Simulation summary

D03 GaFe3, magnetic ordering: ferromagnetic | LDA (VWN) | net magnetization: 1.42 μB/atom
Cu2SeTe [No. 187] | DFT-LDA (remark: without LO-TO splitting) | top zone-centre optical mode: 198 cm⁻¹
GaAlN2 [P3m1] | DFT (PBE) | calculated lowest direct bandgap: 2.891 eV
Sn3GeSi2N8 [No. 6], -0.8% (010) biaxial strain | DFT (PBE) | m_e*: 0.24 m0
LuNbP2I2 [Pm] | DFT-LDA | calculated lowest direct bandgap: 1.098 eV
Ga4TeSe2S [Cm] | HSE06@PBE | calculated band-gap energy: 1.02 eV
pyrochlore Ta2Pb2O7, P = 6 GPa | DFT (PBE) | unit cell dimension a: 10.68 Å | mass density: 9.680 g cm⁻³ | mean distance to the closest neighbouring atom: 2.085 Å | minimum first-shell distance around O: 1.999 Å | maximum distance from O to its first-shell neighbors: 2.313 Å | ΔV/V: -3.505 %
WHfN2 [No. 156] | DFT (PBE) (remark: doubtful) | average Fermi velocity: 2.250 10⁵ m/s
Zn3HgS2Se2 [No. 156] | HSE06 hybrid DFT | calculated band-gap energy: 1.84 eV
IrAgRuAl9 [P4mm] | r2SCAN meta-GGA | electronic DOS in a window of about ±0.4 eV centered on the Fermi energy: 0.375 states/eV per atom
Mn2Ba2Sb2O [No. 194], -1% (0001) biaxial strain | DFT (PBEsol) | electronic DOS in a window of about ±0.4 eV centered on the Fermi energy: 0.497 states/eV per atom | electron spin polarization in an energy window around E_F: -43.98 % | largest local spin magnetic moment μ_spin: 4.036 Bohr magnetons | elastic strain energy: 1.906 meV atom⁻¹ | mean biaxial stress (tension positive): -1.050 GPa
Au2RbK [No. 225], -0.8% (001) biaxial strain | DFT (PBE) | min. optical phonon freq. at Γ (imag. as negative): 30.40 cm⁻¹
Pb3SSeTe [No. 107] | PET-OMat-S (machine-learned potential) | V/N: 31.4 Å³ per atom
wurtzite MgO [No. 186], +1.8% [1-100]/[0001] shear strain | GW (G0W0 from PBE) | calculated band-gap energy: 5.49 eV [experimental value: unstrained MgO (rock salt, Fm-3m): band gap = 7.7 eV]
NbTaS5 [No. 107] | MACE-MPA-0 (machine-learned potential) | min. optical phonon freq. at Γ (imag. as negative): -91.12 cm⁻¹
Co2PdSi6 [No. 164], -1.5% (10-10) biaxial strain | PET-OMAD-S (machine-learned potential) | elastic strain energy: 4.462 meV atom⁻¹ | mean biaxial stress (tension positive): -3.398 GPa
zinc-blende AlN, with the lattice vectors of GaN | DFT (PBEsol) (remark: without LO-TO splitting) | top zone-centre optical mode: 578 cm⁻¹ [experimental value: AlN (F-43m): highest zone-centre phonon = 646 cm⁻¹ (film, infrared spectroscopic ellipsometry)]
SiGe [No. 51] | DFT (PBE) | min. optical phonon freq. at Γ (imag. as negative): 98.54 cm⁻¹
InScN2 [No. 141] | DFT (PBEsol) | m_e*: 0.21 m0
SbVAs2F2 [P-6m2], -1.5% biaxial strain in the (0001) plane | vdW-DF-cx | electronic DOS in a window of about ±0.2 eV centered on the Fermi energy: 0.334 states/eV per atom
Ag5PS4Cl2 [No. 38], +0.8% (010) biaxial strain | DFT (PBE) | V/N: 22.3 Å³ per atom [experimental value: unstrained Ag5PS4Cl2 (Amm2): volume = 21.53 Å³/atom (diffraction)]
BiLi2Cl5 [No. 87] | DFT-LDA | min. optical phonon freq. at Γ (imag. as negative): -89.40 cm⁻¹
MgScS2I [I-4m2], on the lattice of MgScSe2I | DFT (PBE) (remark: doubtful) | min. optical phonon freq. at Γ (imag. as negative): -149.6 cm⁻¹
Nb4AlTe8 [F-43m], +1.5% biaxial strain in the (111) plane | DFT (PBEsol) | electronic DOS in a window of about ±0.4 eV centered on the Fermi energy: 0.530 states/eV per atom | elastic strain energy: 2.803 meV atom⁻¹ | mean biaxial stress (tension positive): 1.498 GPa
SnMgPb3S5 [No. 107], +1% (100) biaxial strain | DFT (PBEsol) | directionally averaged hole effective mass (harmonic mean): 0.223 m0 | elastic strain energy: 1.350 meV atom⁻¹ | mean biaxial stress (tension positive): 0.922 GPa
Al8PAs7 [No. 6], with the lattice vectors of Ga8PAs7 | HSE06 hybrid DFT | calculated band-gap energy: 2.11 eV
GaAl3P3As [Cm], -1% biaxial strain in the (001) plane | DFT (PBE) | m_e*: 0.34 m0
monoclinic WO3 [P21/c], +1.2% biaxial strain in the (100) plane | MACE-MPA-0 (machine-learned potential) (remark: doubtful) | V/N: 14.6 Å³ per atom [experimental value: unstrained WO3 (P21/c): volume = 13.24 Å³/atom (diffraction)]
NiNaO2 [No. 14], +1% (001) biaxial strain | DFT (PBEsol) | largest local spin magnetic moment μ_spin: 0.704 Bohr magnetons | elastic strain energy: 1.001 meV atom⁻¹ | mean biaxial stress (tension positive): 2.009 GPa [experimental value: unstrained NiNaO2 (monoclinic Jahn-Teller distorted layered structure, C2/m): ordered moment = 1 μB (powder, for Ni, neutron diffraction)]
InLi [No. 221] | MACE-MPA-0 (machine-learned potential) | V/N: 19.5 Å³ per atom [experimental value: InLi (Fd-3m): volume = 19.53 Å³/atom (diffraction)]
B2PN [No. 115], -0.8% (001) biaxial strain | HSE06 hybrid DFT | calculated band-gap energy: 1.39 eV
V3HfS4O4 [No. 65] | DFT (PBE) | mass density: 5.089 g cm⁻³ | mean distance to the closest neighbouring atom: 2.104 Å | unit cell dimension a: 6.618 Å | lattice parameter b: 8.548 Å | unit cell dimension c: 6.040 Å | average distance from the V site to its first coordination shell: 1.972 Å